Calculated properties

Formula, Symmetry, System, Method, Remark, Mean atomic volume [Å^3/atom], experimental value
rhombohedral Sn4CdSe2Te3, No. 160, -, PBEsol, -, 28.3, -
triclinic ZnCdGe2P3As, No. 1, -, PBEsol, -, 21.6, -
tetragonal Mg3Co4Ga, No. 123, -, rMS-RPBEl, doubtful: it relaxed to a cell whose proportions differ from the given one's by over 8%, 13.8, -
orthorhombic In3As2Sb, No. 71, (001)-plane biaxial strain: +1%, LDA, -, 23.7, -
Au3Cu, Pmmn, -0.8% biaxial strain in the (001) plane, r2SCAN, -, 16.1, unstrained Au3Cu (Pm-3m): volume = 17.07 Å³/atom (diffraction)
CuAu3Ag2In4Sn2, Fmm2, -, PET-MAD-S 1.6 (machine-learned potential), -, 22.2, -
KBaI2Br, Pmmm, "at 1.5 GPa, started as Pmmm", BLYP+D3, -, 45.7, -
GdSiO, C2/m, -, SevenNet-0 (machine-learned potential), -, 17.6, -
rhombohedral Hg3ZnSTe3, No. 160, -, LDA, -, 29.7, -
cubic MgHf3N4, No. 221, -, r2SCAN, -, 11.3, -
InBi, P4/nmm, -, mBEEF, -, 31.0, volume = 29.88 Å³/atom (diffraction)
β-GaSe, -, -, r2SCAN+D3(BJ), -, 24.5, volume = 24.13 Å³/atom (diffraction)